hexagonal diamond Si (P63/mmc), (0001) surface, 19.1 Å film, hydrogen-capped
functional: DFT-HSE06
calculated band gap: 1.2 eV
experiment: bulk Si (4-layer polytype, P63/mmc): band gap = 1.2 eV (optical transmission)

ordered W0.5Mo0.5Si2 (100) surface (Cmmm), d_slab = 9.0 Å
functional: DFT (LDA)
work function: 4.5 eV

VTaO4 (Cmmm)
functional: DFT-PBE
density of states within about 0.2 eV of the Fermi level: 0.526 states/eV per atom
spin polarisation near the Fermi level: 90.42 %
largest spin moment on one atom: 1.690 μB

Hf2Zr3CN4 (Cm)
functional: DFT-r2SCAN
density of states within about 0.4 eV of the Fermi level: 0.283 states/eV per atom